compound  symmetry  theory  average volume per atom [Å3/atom]  observed
zinc-blende GaAs  F-43m  revPBE  24  volume = 22.59 Å³/atom (diffraction)